DFT results

SrAg in R-3m | vdW-DF-C09 | atomic volume: 34.0 A^3/atom; vs measured: SrAg (Pnma): volume 31.64 Å³/atom (diffraction)
F2 O1 Se1 in No. 29, at p = 2 GPa | r²SCAN+D4 | atomic volume: 14.3 A^3/atom; vs measured: F2 O1 Se1 (Pca21) at ambient pressure: volume 16.44 Å³/atom (diffraction)
Ruddlesden–Popper Sr3Ti2O7 in I4/mmm | HSE | atomic volume: 12.8 A^3/atom; vs measured: volume 12.92 Å³/atom (diffraction)
Pt3Cd in Pm-3m | rev-vdW-DF2 | atomic volume: 16.3 A^3/atom